Computed values

Zn$_2$CrAl$_3$O$_8$ [R-3m] by r2SCAN+rVV10 → largest on-site spin moment 2.576 μB
Ga$_3$N$_2$P(11-20) surface [P3m1], 6.8 Å film by r2SCAN+D3(BJ)-ATM → calculated minimum direct band gap 1.269 eV
Fe$_5$Co [P-3m1] by PBEsol+SOC → net magnetization 2.3 μB per atom
D03 Fe3Ga [Fm-3m], Zr substituting for Fe (next to 8 Fe), 1 in 24 by r2SCAN+rVV10 → near-Fermi-level density of states (DOS, window half-width ≈ 0.4 eV) 0.749 states/eV per atom, electron spin polarization in an energy window around E$_F$ -55.87 %, net spin magnetisation per cell 57.82 μB, largest on-site spin moment 2.835 μB
NiPS [Pca21], (010) surface, 11.0 Å film by HSE12s → electron work function 5.4 eV
Nb$_5$Mo$_4$Cu(101) surface [P4/mmm], 9.4 Å film by DFT-HSE06 → calculated E$_{gap}$ 0.0 eV
RbKSr$_2$I$_6$ [R3], neutral Ar at an interstitial site, 30-atom cell, from the pure elements by DFT-PBEsol → formation enthalpy 0.3 eV
Li2RaGeSe4 [I-42m] by DFT-HSE06 → unit-cell edge length a 7.031 Å, cell length c 8.657 Å, density ρ 4.877 g/cm3, mean nearest-neighbour distance 2.561 Å, min. internuclear distance 2.357 Å
Mo$_2$AlN [P6$_3$/mmc], P incorporated on the N sublattice, 25% P by BLYP → near-Fermi-level density of states (DOS, window half-width ≈ 0.4 eV) 0.653 states/eV per atom
InGaPAs [Pmm2], (010) surface, 10.2 Å film by HISS → electron affinity 4.1 eV
TiW$_2$NbO$_8$ [Cmmm] by DFT-PBEsol → cell volume per atom 11 Å³ per atom
ZrHgS2 [C2/c], (100) surface, 6.2 Å film by BLYP → electron affinity 4.1 eV
Ti$_2$WCo$_3$Ge$_3$(010) surface [Amm2], 5.2 Å film by HSEsol (remark: doubtful) → electron work function 4.0 eV
C15 TiCo$_2$ [Fd-3m], Y incorporated on the Ti sublattice, 1 in 8 by PET-OMat-S (machine-learned potential) → energy of substitution 0.8 eV
Co$_3$SiGe$_3$ [Cm] by DFT-HSE06 → formation energy per atom 0.1 eV atom⁻¹
NiAu3 [P4/mmm], Li substituting for Au (next to 12 Au), 1 in 24 by r2SCAN+SOC → near-Fermi-level density of states (DOS, window half-width ≈ 0.4 eV) 0.823 states/eV per atom
LaAgCu(110) surface [C2/m], 7.7 Å film by PET-OMAD-S (machine-learned potential) → E$_{surf}$ 1.2 J/m^2
ZnTe [P6422], Ga substituting for Zn, 1 in 12 by DFT-r2SCAN → unit-cell edge length a 4.303 Å, cell length c 9.819 Å, average bond length at the dopant site (4 nearest neighbors) 2.807 Å, lattice volume change on a per-atom basis 1.342 %
Sr$_2$Au$_3$Zn$_4$Al [C222], Hg incorporated on the Au sublattice (5-fold site), 1 in 9 by DFT (LDA) (remark: doubtful: it includes the strain energy of another functional's geometry) → energy of substitution 0.5 eV
BaMn$_2$Bi$_2$(100) surface [I4/mmm], 6.8 Å film by HSE12 (remark: not the ground state) → near-Fermi-level density of states (DOS, window half-width ≈ 0.2 eV) 0.162 states/eV per atom, largest on-site spin moment 4.371 μB
CaCu$_3$Ir$_4$O$_{12}$ [Im-3] by optB86b-vdW (remark: doubtful: the average over energy may be far from the value at the Fermi level itself, and can even change the other way) → near-Fermi-level density of states (DOS, window half-width ≈ 0.4 eV) 0.702 states/eV per atom
Sc$_2$VIr$_5$B$_2$ [P4/mbm], Ru incorporated on the Ir sublattice (4-fold site), 1 in 20 by TM (remark: doubtful) → net spin magnetisation per cell 5.26 μB
BaAu$_2$Sn [P6$_3$/mmc], Pb incorporated on the Sn sublattice, 1 in 8 by DFT-HSE06 → near-Fermi-level density of states (DOS, window half-width ≈ 0.4 eV) 0.386 states/eV per atom
Pd$_2$B [Pnnm] by DFT-r2SCAN → cell volume per atom 13 Å³ per atom [experiment: volume = 12.47 Å³/atom (diffraction)]